Calculated properties

Task: estimate the SCAN result for huebnerite WMnO4.
Answer: hole mass (harmonic mean over directions) 0.997 m_e and largest spin moment on one atom 4.473 μB
As measured, WMnO4 (P2/c) has an ordered moment of 4.6 μB (for Mn, at a low temperature, by neutron powder diffraction, on a polycrystal).

Q: What does PBEsol+SOC give for In2Ir3Sc2 in R3m, #160?
A: The density of states within about 0.2 eV of the Fermi level is 0.621 states/eV per atom.

Task: estimate the HSE06 result for VLi3O4 in I-42m, #121 (remark: doubtful).
Answer: hole mass (harmonic mean over directions) 5.231 m_e

Task: estimate the HSE06+D3 result for ZrSn2S6 in P-31c.
Answer: volume 24 Å³ per atom

Q: What does PBEsol give for Li2HgSiS2Se2 in Fmm2 (remark: doubtful)?
A: The hole mass (harmonic mean over directions) is 0.973 m_e.

Q: What does LDA give for NiAu2InBi in P3m1 (on the lattice of PdAu2InBi)?
A: The computed band gap is 0.0 eV.

Task: estimate the r2SCAN result for CdZnSe2 in P4/mmm.
Answer: volume 21 Å³ per atom

Q: What does LDA give for CaNiO in P42/mmc?
A: The elastic constant C44 is 40.36 GPa, the Poisson's ratio (Hill average) is 0.296, the longitudinal speed of sound in a polycrystal is 6.397 km/s, the transverse speed of sound in a polycrystal is 3.445 km/s and the elastic Debye temperature is 479.3 K.

Q: What does MACE-MPA-0 (machine-learned potential) give for Sr3Sc3Ge2NbO14 in P321, #150?
A: The volume is 15 Å³ per atom.

Task: estimate the r2SCAN-L result for GaCuO2 in Pm, #6 (remark: doubtful: it includes the strain energy of another functional's geometry).
Answer: energy relative to the I-42d order 84.29 meV/atom

Q: What does MACE-MPA-0 (machine-learned potential) give for Cu6Pd2Pt in C2/m, #12 (remark: without LO-TO splitting)?
A: The highest zone-center phonon frequency is 214 cm⁻¹.

Task: estimate the PBEsol result for Mo2Au2O7 in P-1, #2.
Answer: volume 15 Å³ per atom

Task: estimate the PBEsol result for MnGe in P213 (spins up-up-down-down).
Answer: net magnetic moment 0.0 μB per atom
As measured, MnGe (cubic B20 (FeSi type), P213) has a saturation moment per atom of 1 μB (ceramic, high-field magnetisation).

Q: What does r2SCAN+SOC give for GeSi7C2 in Imm2?
A: The density of states within about 0.2 eV of the Fermi level is 0.051 states/eV per atom.

Task: estimate the rVV10 result for C5H6N2O4 in P-1 (+2% biaxial strain in the (010) plane).
Answer: energy relative to the unstrained cell 0.493 meV/atom and mean in-plane stress, positive in tension 0.392 GPa

Task: estimate the r2SCAN result for Sc8AlInBi2N4 in Imm2.
Answer: lattice constant a 3.321 Å, lattice constant b 28.84 Å, lattice constant c 5.744 Å, density 5.888 g/cm³, mean distance to the nearest neighbour 2.450 Å and shortest distance from In to its first shell of neighbours 3.087 Å

Task: estimate the MN12-L result for Al5Pt2Ti in I4/mmm, #139 (uniaxial strain ∥ [100]: +2.4%, transverse dimensions constant).
Answer: computed band gap 0.0 eV

Q: What does r2SCAN give for ZnCd5S3Se3 in P3m1, #156 (-0.75% (10-10) biaxial strain)?
A: The volume is 26 Å³ per atom.

Q: What does DSH give for C10H20N6NiO8S2 in P-1, #2 (pressurized to 0.5 GPa)?
A: The computed band gap is 7.0 eV.

Q: What does MS0 give for ZnRhSr2N in P4/mmm, #123?
A: The formation energy is -0.4 eV per atom.

Q: What does r2SCAN give for CdAlZn6Ca8 in Cmmm, #65?
A: The density of states within about 0.4 eV of the Fermi level is 0.609 states/eV per atom.

Q: What does r2SCAN give for HgCd3S2Se2 in R3m, #160 (+1.6% biaxial strain in (11-20), no Poisson relaxation)?
A: The energy relative to the unstrained cell is 4.677 meV/atom and the mean in-plane stress, positive in tension is 1.866 GPa.

Q: What does r2SCAN give for CoPS in Pmn21?
A: The volume is 13 Å³ per atom.

Task: estimate the r2SCAN result for CsCdAs3O6 in R3.
Answer: mean electron effective mass 0.90 electron masses

Q: What does r2SCAN+D3(BJ) give for Ne in Fm-3m?
A: The computed band gap is 13.2 eV.
Experimentally, Ne (Fm-3m) has a band gap of 21.58 eV (at an unstated temperature, by optical transmission, on a film).

Task: estimate the MS2 result for Ga2SiSe in Aem2, #39 (remark: doubtful: it includes the strain energy of another functional's geometry).
Answer: formation energy -0.2 eV per atom

Q: What does PBEsol give for MoW3Nb in Fmm2, #42 (uniaxially strained by +3% along [010])?
A: The computed band gap is 0.0 eV.

Task: estimate the PET-OMat-S (machine-learned potential) result for Sb2B2PAs3 in Cm, #8.
Answer: lowest optical phonon at the zone centre (negative if imaginary) 57.95 cm⁻¹

Task: estimate the PBEsol result for Ti4Co5Al in P4/mmm.
Answer: net magnetic moment 0.2 μB per atom

Task: estimate the MS-PBEl result for Hf3Ba4Te10 in I4/mmm, #139.
Answer: computed band gap 0.0 eV

Task: estimate the RPA@r2SCAN result for FeB2 in R-3m.
Answer: formation energy 0.0 eV per atom

Q: What does PBEsol give for Cd4PbSe5 in Imm2, #44 (uniaxially strained by -4.5% along [001])?
A: The volume is 30 Å³ per atom.